formula, symmetry, functional, result, experimental value
pyrochlore Gd2Mo2O7, -, "r2SCAN+DMFT at 600 K, paramagnetic", largest equal-time local moment along one axis in DMFT 2.15 Bohr magnetons; maximum persistent local magnetic moment along one axis in the paramagnetic state (DMFT) 1.70 Bohr magnetons; computed paramagnetic-phase band gap from dynamical mean-field theory 0.0 eV, -
monoclinic LaCu2O4 (lanthanum copper oxide), "C2/c, no. 15", "r2SCAN+DMFT at 600 K, paramagnetic", largest equal-time local moment along one axis in DMFT 0.90 Bohr magnetons; maximum persistent local magnetic moment along one axis in the paramagnetic state (DMFT) 0.70 Bohr magnetons, -
monoclinic BaV4O9 (barium vanadium oxide), "P2/c, no. 13", "r2SCAN+DMFT at 600 K, paramagnetic", largest equal-time local moment along one axis in DMFT 1.60 Bohr magnetons; maximum persistent local magnetic moment along one axis in the paramagnetic state (DMFT) 0.97 Bohr magnetons, -
Ca2ScRuO6, P21/c, "r2SCAN+DMFT at 600 K, paramagnetic", largest equal-time local moment along one axis in DMFT 2.68 Bohr magnetons; maximum persistent local magnetic moment along one axis in the paramagnetic state (DMFT) 2.37 Bohr magnetons, -
orthorhombic Sr2Fe2O5 (strontium iron oxide), "Fmmm, no. 69", "PBEsol+DMFT at 600 K, paramagnetic", largest equal-time local moment along one axis in DMFT 4.71 Bohr magnetons; maximum persistent local magnetic moment along one axis in the paramagnetic state (DMFT) 4.70 Bohr magnetons; PM-phase electronic gap within DMFT 2.2 eV, "Sr2Fe2O5 (Ima2): band gap 2.0 eV (film, optical transmission edge)"
double perovskite Ba2MnMoO6, "Fm-3m, no. 225", "PBEsol+DMFT at 600 K, paramagnetic", largest equal-time local moment along one axis in DMFT 4.81 Bohr magnetons; maximum persistent local magnetic moment along one axis in the paramagnetic state (DMFT) 4.78 Bohr magnetons; PM-phase electronic gap within DMFT 1.53 eV, -